Simulation summary

Crystal; Symmetry; Functional; Remark; Result; experiment
calcite-type CoCO3; -; r2SCAN+rVV10; in its own antiferromagnetic order; magnetic moment 0.00 μB/atom; -
scheelite-type PbWO4; I41/a; r2SCAN meta-GGA; -; "lattice constant a 5.485 Å; lattice constant c 12.037 Å"; a = 5.462, c = 12.048 Å (PbWO4-I, scheelite type)
AgAuTe4; P2/c; PET-MAD, Reuss's bound at 300 K, on a structure that the potential relaxed and DFT didn't; -; bulk modulus 24 GPa; bulk modulus 41.1 GPa (low-pressure monoclinic P2/c, single crystal, 300 K, high-pressure XRD)
Mg7Si4O14(OH)2; C2; SCAN; -; volume 9.2 Å³/atom; Mg7Si4O14(OH)2 (Pmma): volume 9.28 Å³/atom (diffraction)
PtPb; P63/mmc; OFR2; -; "lattice constant a 4.303 Å; lattice constant c 5.485 Å"; a = 4.258, c = 5.467 Å (anti-NiAs type, 298 K)
Na3MoO4Cl; P4/nmm; RPBE; -; volume 18.5 Å³/atom; volume 16.66 Å³/atom (296 K, diffraction)
eulytine-type Bi4Ge3O12; -; revPBE+D3; -; theoretical least direct gap 3.68 eV; band gap 4.1 eV (eulytite, 298 K, approximate value)
layered perovskite Sr2Nb2O7; Cmc2_1; B3LYP; -; theoretical band gap 4.56 eV; band gap 4.0 eV (layered perovskite)